First-principles data

- Rb2NaMnF6 (I4/mmm), (100) surface, 5.9 Å film: hybrid DFT (HSE06) EA 2.77 eV
- Mg2GaAl3O8 (R3m, No. 160), P-on-O substitution (next to 3 Al and 1 Mg), 1 out of 32: r2SCAN+rVV10 substitution energy 9.42 eV
- W2Mo2S5Se3 (Cm), In substituting for Mo (next to 3 S and 3 Se), 1 in 4: optB88-vdW (remark: doubtful) net spin magnetic moment per cell 0.473 Bohr magnetons, largest local spin magnetic moment μ_spin 0.197 Bohr magnetons
- YLuO3 (R3c, No. 161), (11-20) face, 8.5 Å slab: HSEsol calculated smallest direct gap 4.640 eV
- hexagonal lanthanum oxide (P-3m1, No. 164), Ti-on-La substitution, 1 out of 18: DFT (r2SCAN) (remark: doubtful: the run may have ended in a false, metastable or unconverged electronic or spin state) calculated maximum gap around the Fermi energy 3.776 eV, calculated HOMO-LUMO gap 0.000 eV; vs experiment: undoped La2O3 (P-3m1): band gap = 5.5 eV (optical edge)
- WMoS2Te2, Se-on-S substitution (next to 1 Mo and 2 W) in a sheet, 1 out of 12: MS-B86bl (remark: doubtful: it includes the strain energy of another functional's geometry) substitution energy 0.16 eV
- ScTaRuFe (F-43m, No. 216): DFT (PBEsol) (remark: without LO-TO splitting) ω_max(Γ) 279 cm⁻¹
- Na2ZnSiSe4 (I-4): hybrid DFT (HSE06) calculated smallest direct gap 3.243 eV
- CdSiN2 (Pna2_1, No. 33): HISS calculated band-gap energy 3.60 eV
- Mo2RhAl (P4/mmm, No. 123): TM density of electronic states g(E) within roughly 0.4 eV on either side of the Fermi level 0.719 states/eV per atom
- CsVCl6 (F-43m, No. 216), (110) face, 10.6 Å slab: DFT (LDA) (remark: doubtful: it includes the strain energy of another functional's geometry) specific surface energy 0.09 J m⁻²
- cobalt phosphosulfide (P2_1/c, No. 14): r2SCAN+rVV10 hole conductivity effective mass (directional harmonic mean) 0.339 m0
- MoCo3Si5 (I-4m2), neutral Si-on-Co antisite (next to 8 Si), 36-atom cell: DFT (r2SCAN) mean outward relaxation of the nearest neighbours around the defect 0.159 Å, maximum change in position of a host atom 0.178 Å
- Ba3Sc2ZrO9 (P-3m1, No. 164), Y-on-Sc substitution, 1 out of 4: DFT (PBEsol) density of electronic states g(E) within roughly 0.4 eV on either side of the Fermi level 0.835 states/eV per atom
- Ti5TaN6 (C2/m, No. 12), (010) face, 4.5 Å slab: DFT (PBEsol) E_vac − EF 3.31 eV
- Hf2Mo2C3 (P-1, No. 2), neutral C vacancy (next to 4 Hf and 2 Mo), 35 atoms per supercell, pure elements as reference: hybrid DFT (HSE06) (remark: doubtful: it includes the strain energy of another functional's geometry) formation enthalpy 1.59 eV